First-principles data

G₀W₀@r²SCAN, with spin-orbit coupling where it matters, at 300 K predicts that CaSc2O4 (space group Pnma) has a G0W0 hole density-of-states effective mass of 2.73 mₑ.

linear response in r²SCAN predicts that Zr6N5 (space group C2/m) has a λ_e-ph of 0.59.

r2SCAN predicts that the (20-25) face of Y2Ir3Si (space group R-3m) has a specific surface energy of 1.7 J/m^2.

Meep, on r²SCAN gives Y6In2O (space group Fm-3m) a 365 nm extinction ratio as a wire-grid polarizer of 16.9 dB and an optical transmission through the wire-grid polarizer (WGP) at 365 nm of 64 %.

r²SCAN+DMFT at 600 K with a fixed double counting, paramagnetic, from the conductivity under 0.5 eV gives ZrCoSn (space group P-62m) a ħω_p (DMFT, σ(ω) integrated from 0 to 0.5 eV) of 2.25 eV.

r²SCAN, quasi-harmonic to first order predicts that Ti4MoC5 (space group R-3m) has a direction-averaged linear expansion coefficient α_L(300 K) computed with the r2SCAN functional of 6.6 ×10⁻⁶ K⁻¹, a r²SCAN mean coefficient of linear thermal expansion (CLTE) between 300 and 1000 K of 8.1 ×10⁻⁶ K⁻¹, a r2SCAN Grüneisen parameter γ at room temperature of 1.89 and a r2SCAN thermal pressure coefficient at room temperature of 5.44 MPa/K.

Boltzmann equation in r²SCAN predicts that Y2SiSe (space group I4_1/amd) (remark: without scattering by electrons; metallic, and in good metals electrons carry most of the heat; the lattice part leaves out scattering by electrons, so may be too high) has a max/min LTC anisotropy at room temperature (DFT-r2SCAN + BTE) of 1.16, a lowest directional κ_L at room temperature (r2SCAN, phonon BTE) of 19.48 W/m-K, an average lattice thermal conductivity at room temperature from the Boltzmann transport equation with r2SCAN of 21.50 W/m-K and an average lattice thermal conductivity at room temperature for a grain size of 20 nm (r2SCAN) of 5.78 W/m-K.

r2SCAN predicts that Ag2ZnIn2S5 (space group C222_1) has a volume per atom of 23 Å³ per atom.

Meep, on r²SCAN predicts that Pd6AgHg5 (space group P2/m) has a 248 nm extinction ratio as a wire-grid polarizer of 21.8 dB and an optical transmission through the wire-grid polarizer (WGP) at 248 nm of 43 %.

r2SCAN gives the (112) face of CuAu-type In0.5Ga0.5As an E_vac − E_VBM of 5.1 eV.

HSE06 gives CsTe2O6 (space group R-3m) a calculated bandgap of 1.8 eV. Experiment gives CsTe2O6 (R-3m) a band gap of 1.36 eV (powder, diffuse reflectance).

HSE06 predicts that RbAgPS3 (space group C2/m) has a largest eigenvalue of the κ_l tensor at room temperature (HSE06 + BTE) of 0.77 W/m-K.

r²SCANh gives AlGeO3 (space group P-31m) a calculated bandgap of 5.0 eV.

r2SCAN gives CdAuO2 (space group P-1) a lattice thermal conductivity along the most conductive direction at room temperature (BTE, r2SCAN) of 11.96 W/m-K.

HSE06 gives HfGe2O6 (space group C2/c) a volume per atom of 14 Å³ per atom.

Boltzmann equation in the hybrid HSE06 gives Lu2Hf2O7 (space group C2/m) a proportion of κ_lat carried by interband phonon tunnelling at room temperature in HSE06 of 5.64 %, a lattice thermal conductivity anisotropy ratio κ_max/κ_min at room temperature (BTE, HSE06) of 1.09, a lattice thermal conductivity along the least conductive direction at room temperature (BTE, HSE06) of 5.33 W/m-K, a HSE06 average phonon linewidth-to-frequency ratio at room temperature of 3.1 % and a mean phonon thermal conductivity at room temperature from Boltzmann transport with the HSE06 hybrid functional of 5.51 W/m-K.